First-principles data

Crystal & Space group & System & Theory & Remark & Result & experiment \\
\hline
Hf$_2$Se$_5$TeZr & Cm, No. 8 & free-standing 2D crystal, 1-layer slab & LDA & doubtful: it includes the strain energy of another functional's geometry & E$_{form}$ -1.21 eV/atom & - \\
CHf$_3$NZr (010) & Amm2, No. 38 & 11.3 Å thin film & PBE & doubtful: it includes the strain energy of another functional's geometry & γ$_{surf}$ 2.21 J/m² & - \\
ordered InSe$_{0.5}$S$_{0.5}$ & Pmn2$_1$, No. 31 & - & PBE & - & bulk modulus B 18 GPa & - \\
aluminum antimonide (AlSb) & - & - & PBE+D3(BJ) & - & volume per atom 29.5 Å³ per atom & volume = 28.86 Å³/atom (diffraction) \\
AuI$_3$Rb & C2/m, No. 12 & - & optB88-vdW & - & theoretical minimum direct energy gap 0.473 eV & - \\
kesterite-type CZTS & - & - & PET-OMAD-S+D3(BJ) (machine-learned potential) & - & volume per atom 18.8 Å³ per atom & volume = 20.02 Å³/atom (293 K, diffraction) \\
B$_2$CoFe (010) & Pmc2$_1$, No. 26 & 7.9 Å thin film & PBE & - & mean density of states in a window of roughly ±0.2 eV centred on E$_F$ 0.753 states/eV per atom; degree of spin polarisation around E$_F$ -46.75 %; largest local spin magnetic moment μ$_{spin}$ 2.226 μ_B & - \\
Co3Ni3Sb2 & P4mm & - & PET-OMat-S (machine-learned potential) & - & modulus of rigidity (Hill average) 87.11 GPa; Young's modulus E in the Hill approximation 224.3 GPa; elastic stiffness constant C$_{11}$ 277.1 GPa; elastic stiffness constant C$_{12}$ 125.4 GPa; elastic stiffness constant C$_{13}$ 129.2 GPa; elastic stiffness constant C$_{33}$ 262.8 GPa & - \\
ditungsten boride (W$_2$B) & I4/mcm, No. 140 & Re at the W position (Re$_{\mathrm{W}}$), 25% Re doping, -2% biaxial strain in the (001) plane & PBE & - & mean density of states in a window of roughly ±0.4 eV centred on E$_F$ 0.564 states/eV per atom & - \\
HgZnTe2 & R3m & (11-20) surface, 8.9 Å film & WC & doubtful: it includes the strain energy of another functional's geometry & γ$_{surf}$ 0.27 J/m² & - \\
tetragonal thallium indium diselenide (101) & - & 10.4 Å thin film & PBEsol & - & EA 3.62 eV & - \\
AsCdPd$_5$ & P4/mmm, No. 123 & - & r2SCAN & - & mean density of states in a window of roughly ±0.4 eV centred on E$_F$ 0.351 states/eV per atom & - \\